Computed values

With GGA-PBEsol, we obtain for Na3Cl2Br in P-6m2 (+3% biaxial strain in the (0001) plane, other dimensions held) (remark: without LO-TO splitting) a maximum zone-center phonon frequency (no LO-TO splitting) of 227 cm-1.
Calculations on ThPt$_2$Si$_2$ in P4/nmm (-1% (001) biaxial strain) with GGA-PBEsol (remark: without LO-TO splitting) yield a maximum zone-center phonon frequency (no LO-TO splitting) of 384 cm-1.
Calculations on HfNF in F$\bar{4}$3m (uniaxially strained by -2.4% along [111]) with GGA-PBEsol (remark: without LO-TO splitting) yield a maximum zone-center phonon frequency (no LO-TO splitting) of 554 cm-1.
With DFT-LDA, we obtain for BaAgTeF in P4/nmm (remark: without LO-TO splitting) a maximum zone-center phonon frequency (no LO-TO splitting) of 248 cm-1.
Calculations on SrAl2SnO6 in P4/mmm with SevenNet-l3i5 (machine-learned potential) (remark: without LO-TO splitting) yield a maximum zone-center phonon frequency (no LO-TO splitting) of 795 cm-1.
With rigid-ion Morse (force field), we obtain for SnZrSi$_2$O$_8$ in I$\bar{4}$m2 (remark: without LO-TO splitting) a maximum zone-center phonon frequency (no LO-TO splitting) of 1055 cm-1.
Calculations on C5Si7 in P3m1 with SevenNet-l3i5 (machine-learned potential) (remark: without LO-TO splitting) yield a maximum zone-center phonon frequency (no LO-TO splitting) of 897 cm-1.
Calculations on ZrN in Fm-3m (on the lattice of TiN) with GGA-PBEsol (remark: without LO-TO splitting) yield a maximum zone-center phonon frequency (no LO-TO splitting) of 741 cm-1.
With PBE+D3(BJ), we obtain for gallium(II) telluride (GaTe) in P6$_3$/mmc (in the unit cell of GaSe) (remark: without LO-TO splitting) a maximum zone-center phonon frequency (no LO-TO splitting) of 329 cm-1. As measured, unstrained GaTe (C2/m) has a highest zone-centre phonon of 284 cm⁻¹ (Raman scattering).
Calculations on bismuth niobate (BiNbO$_4$) in I$\bar{4}$m2 with SevenNet-l3i5 (machine-learned potential) (remark: without LO-TO splitting) yield a maximum zone-center phonon frequency (no LO-TO splitting) of 625 cm-1. In the lab, BiNbO4 (Pnna) shows a highest zone-centre phonon of 894 cm⁻¹ (powder, Raman scattering at room temperature).
Calculations on W$_4$AlC$_3$ in P6$_3$/mmc with MACE-MPA-0 (machine-learned potential) (remark: without LO-TO splitting) yield a maximum zone-center phonon frequency (no LO-TO splitting) of 537 cm-1.
Calculations on 3R-molybdenum disulphide in R3m (uniaxially strained by +3.6% along [11$\bar{2}$0]) with GFN1-xTB (tight binding) (remark: doubtful: it relaxed to a cell whose proportions differ from the given one's by over 8%; without LO-TO splitting) yield a maximum zone-center phonon frequency (no LO-TO splitting) of 395 cm-1. Experiment gives unstrained MoS2 (P63/mmc) a highest zone-centre phonon of 470 cm⁻¹ (300 K, infrared reflectivity).
Calculations on ordered Cd$_{0.5}$Zn$_{0.5}$S in P$\bar{4}$m2 with PBE+D4+SOC (remark: without LO-TO splitting) yield a maximum zone-center phonon frequency (no LO-TO splitting) of 306 cm-1.
Calculations on InAl$_2$NP$_2$ in P3m1 with PET-MAD-S 1.6+D3(BJ) (machine-learned potential) (remark: without LO-TO splitting) yield a maximum zone-center phonon frequency (no LO-TO splitting) of 559 cm-1.
With PET-OMat-S (machine-learned potential), we obtain for titanium monosilicide (TiSi) in Cmmm (+4.5% (010) biaxial strain, out-of-plane dimension fixed) (remark: without LO-TO splitting) a maximum zone-center phonon frequency (no LO-TO splitting) of 296 cm-1.
Calculations on LiCdF$_3$ in Pm$\bar{3}$m with PET-MAD-S 1.6 (machine-learned potential) (remark: without LO-TO splitting) yield a maximum zone-center phonon frequency (no LO-TO splitting) of 489 cm-1.